1. FeIrPtGa (F-43m): r²SCAN+rVV10 mean density of states in a window of roughly ±0.2 eV centred on E_F 0.743 states/eV per atom, ⟨v_F⟩ 2.891 10⁵ m/s, degree of spin polarisation around E_F -49.73 %, largest local spin magnetic moment μ_spin 3.320 Bohr magnetons
2. Nb2Co3Sn2 (R3m, #160): DFT-r2SCAN mean density of states in a window of roughly ±0.2 eV centred on E_F 0.333 states/eV per atom, degree of spin polarisation around E_F 91.03 %, largest local spin magnetic moment μ_spin 1.468 Bohr magnetons
3. Ir3Co4 (R3m), +2% uniaxial strain along [1-100], other dimensions held: DFT-HSE06 mean density of states in a window of roughly ±0.2 eV centred on E_F 0.420 states/eV per atom, degree of spin polarisation around E_F -17.44 %, largest local spin magnetic moment μ_spin 2.239 Bohr magnetons
4. TaRuCoNi (Pmmm, #47): r²SCAN+SOC mean density of states in a window of roughly ±0.2 eV centred on E_F 0.590 states/eV per atom, largest local spin magnetic moment μ_spin 1.274 Bohr magnetons, maximum magnitude of the site-projected orbital moment 0.057 Bohr magnetons
5. SrCaAu2Ga2 (P-3m1, #164), ε_[0001] = -1%, uniaxial: rSCAN (remark: doubtful: the k-mesh, or the interpolation on it, may be too coarse) mean density of states in a window of roughly ±0.2 eV centred on E_F 0.531 states/eV per atom
6. molybdenum mononitride (MoN) (Pnma, #62): DFT-r2SCAN mean density of states in a window of roughly ±0.2 eV centred on E_F 0.360 states/eV per atom, shear modulus (VRH average) 222.2 GPa, modulus of elasticity (Hill average) 549.3 GPa, energy relative to the P63/mmc phase -13.58 meV per atom, Hill-averaged Poisson ratio 0.236, longitudinal wave speed c_L in a polycrystal 8.438 km s⁻¹; vs experiment: MoN (P63mc): shear modulus = 190 GPa (ultrasonic sound velocities)
7. VMnAl2 (P4/mmm), +1.5% biaxial strain in the (001) plane: DFT (LDA) mean density of states in a window of roughly ±0.2 eV centred on E_F 0.632 states/eV per atom, ⟨v_F⟩ 3.198 10⁵ m/s, degree of spin polarisation around E_F -28.32 %, largest local spin magnetic moment μ_spin 1.964 Bohr magnetons, magnetocrystalline anisotropy energy (MAE, easy axis positive) 0.083 meV per atom, uniaxial magnetocrystalline anisotropy constant K_u (positive for easy axis) 1.030 MJ/m³
8. dimolybdenum trioxide (Mo2O3) (R-3c, #167): DFT-PBEsol mean density of states in a window of roughly ±0.2 eV centred on E_F 0.157 states/eV per atom